First-principles data

formula  space group  system  measured  method  remark  result
Ba2Y2TeSe3H2  Fmmm  -  -  DFT-HSE06  -  average distance from Te to its 2 nearest neighbors 2.975 Å
AlVO4 (aluminium vanadate)  Cmcm  -  -  LAK  -  computed electronic band gap 3.73 eV
(11-20)-oriented RbMgSbBr6 surface  P312  3.5 Å thick  -  PBEsol+D3  doubtful: the cell's symmetry or starting geometry may have kept it from a lower structure  IP 6.15 eV
Zr3AlN  -  (110)-oriented film, about 10 Å thick, with indium in place of the outermost aluminum  -  DFT-HSE06  -  WF 3.35 eV
Zr10Ga2CdIn3  Fmm2  -  -  PET-OMat-S (machine-learned potential)  -  formation energy from the elements -0.32 eV/atom
Ir2PdSi2  P4/mbm  (100) surface, 14.0 Å film  -  DFT-r2SCAN  -  N(E) within ~0.2 eV of EF 0.398 states/eV per atom
Fe4Co3NiB4  Amm2  neutral boron vacancy defect, 36-atom supercell, referenced to the pure elements  -  BEEF-vdW  doubtful: it includes the strain energy of another functional's geometry  defect formation energy 1.35 eV
chalcopyrite silver indium sulfide  -  substitutional silicon on the indium site, on 1 of 8 sublattice sites  undoped AgInS2 (tetragonal chalcopyrite, I-42d): band gap = 1.87 eV  rev-vdW-DF2  -  computed largest Eg near the Fermi energy 0.458 eV; computed gap between the highest occupied and lowest unoccupied levels 0.000 eV
Ba4Sr3Ca2  C2/m  (010) surface, 13.3 Å film  -  PET-OMAD-S (machine-learned potential)  -  surface energy 0.26 J/m^2
layered lithium niobite  -  substitutional cerium on the niobium site, on 1 of 8 sublattice sites  -  DFT-PBEsol  doubtful  net spin magnetisation per cell 0.814 μ_B; maximum local spin moment 0.136 μ_B
NbW4  C2/m  (110) surface, 12.7 Å film  -  DFT-HSE06  -  computed electronic band gap 0.00 eV
Sc4AlN3  P63/mmc  Ga substituting for Al, 25% Ga  -  DFT-r2SCAN  -  N(E) within ~0.4 eV of EF 0.228 states/eV per atom
Ir3Rh  P63/mmc  (0001) surface, 4.4 Å film  -  PBEsol+DMFT  -  largest persistent d-electron local moment in the paramagnet 0.168 μ_B; highest instantaneous on-site magnetic moment of the d electrons 1.303 μ_B; quasiparticle mass enhancement 1/Z 1.061
Hf3Co2PtGe3  Amm2  -  -  DFT-r2SCAN  doubtful: the cell and its end members may not have kept one structure  mixing energy relative to HfPtGe and HfCoGe in the P-62m structure 18.30 meV per atom
Cu4CdHgSn2Te8  Amm2  -  -  HSEsol  doubtful: it includes the strain energy of another functional's geometry  mixing energy relative to Cu2CdSnTe4 and Cu2HgSnTe4 in the I-42m structure -0.072 meV per atom
Mo3VS6Se2  P-6m2  Cl substituting for S (site 2 of 3), 1 in 18  -  rVV10  doubtful  spin polarization near EF -14.50 %; net spin magnetisation per cell 2.263 μ_B
Ca2Cu3Ga  P63/mmc  neutral calcium vacancy defect, 36-atom supercell, referenced to the pure elements  -  DFT-r2SCAN  -  defect formation energy 1.13 eV
Ta4MoC4  I4/m  -  -  PET-OMAD-S (machine-learned potential)  -  B0 274 GPa
Sn3O4  P21/c  W substituting for Sn (6-fold site), 1 in 12  Sn3O4 (P21/c): band gap = 2.61 eV (nanostructure, diffuse reflectance)  DFT-PBEsol  doubtful: the moment doesn't fit the electron count, so bands are partly filled on this k-mesh  computed largest Eg near the Fermi energy 1.331 eV; computed gap between the highest occupied and lowest unoccupied levels 0.000 eV
TiVCrMn  P4mm  (110) surface, 10.2 Å film  -  SG4  -  WF 4.52 eV
(110)-oriented Pd5Zn4Al surface  P4/mmm  8.6 Å thick  -  DFT-r2SCAN  -  average nearest-neighbor distance 2.576 Å; film thickness (nucleus to nucleus) 6.693 Å; minimum distance between any two atoms 2.512 Å
Sc3PdAl3Si2  P-62m  -  -  PET-OMAD-S (machine-learned potential)  -  formation energy from the elements -0.83 eV/atom
HfTa3Si2  Fmm2  (110) surface, 8.8 Å film  -  DFT-PBEsol  -  computed electronic band gap 0.00 eV
ordered In0.75Ga0.25Sb  C2  -  -  DFT-PBEsol  -  N(E) within ~0.4 eV of EF 0.425 states/eV per atom